Benchmark for Pb3(B3O7)(NO3) (Pnma)

Volume: calculated: MS2 13.57 Å³/atom; HSE06+D3 13.26 Å³/atom; DFT-PBE 14.58 Å³/atom; rVV10 13.84 Å³/atom; vdW-DF2 14.8 Å³/atom; vdW-DF3-opt2 13.56 Å³/atom; DFT-HSE06 13.99 Å³/atom; DFT-PBEsol 13.59 Å³/atom; DFT-r2SCAN 13.62 Å³/atom; PBE0 13.97 Å³/atom; LAK 13.97 Å³/atom; BEEF-vdW 14.78 Å³/atom; B3LYP 14.67 Å³/atom; DFT (LDA) 12.79 Å³/atom | measured: 13.46 Å³/atom (293 K, diffraction)